First-principles data

Calculations on ZrNbIn (I4mm, #107) with PBEsol yield a V/N of 20.1 Å³ per atom. Calculations on CaNiC2 (Amm2, #38) with MACE-MPA-0 (machine-learned potential) yield a V/N of 13.0 Å³ per atom. Calculations on Ba2Cu2SSe2 (C2/m, #12) with PBEsol yield a V/N of 23.4 Å³ per atom. With HSE06, we obtain for LiPd2Sn (Fm-3m, #225) a V/N of 15.5 Å³ per atom. In experiments on it, the volume is 15.36 Å³/atom (diffraction). With MACE-MPA-0 (machine-learned potential), we obtain for SnSi5 (P3m1) (+1.5% biaxial strain in the (0001) plane) a V/N of 23.3 Å³ per atom. Calculations on TaRhCo (P6_3/mmc, #194) (-1.5% biaxial strain in the (0001) plane) with MACE-MPA-0 (machine-learned potential) yield a V/N of 13.7 Å³ per atom. With PET-OMat-S+D3(BJ) (machine-learned potential), we obtain for 1T-HfS2 (+0.75% uniaxial strain along [11-20]) a V/N of 21.6 Å³ per atom. Calculations on ordered In0.75Ga0.25P0.75Sb0.25 (R3m, #160) (+1.5% uniaxial strain along [1-100]) with r2SCAN+SOC yield a V/N of 26.7 Å³ per atom. With TM, we obtain for ScGaN2 (R-3m) (-1% uniaxial strain along [0001]) a V/N of 10.4 Å³ per atom. Calculations on SrZn2AlGe (I4mm, #107) with HSE06 yield a V/N of 20.8 Å³ per atom. With PBEsol, we obtain for ordered Na2AgP0.5Sb0.5 (Amm2, #38) a V/N of 23.5 Å³ per atom. Calculations on LiInSeS (I2_12_12_1, #24) with vdW-DF3-opt2 yield a V/N of 24.3 Å³ per atom.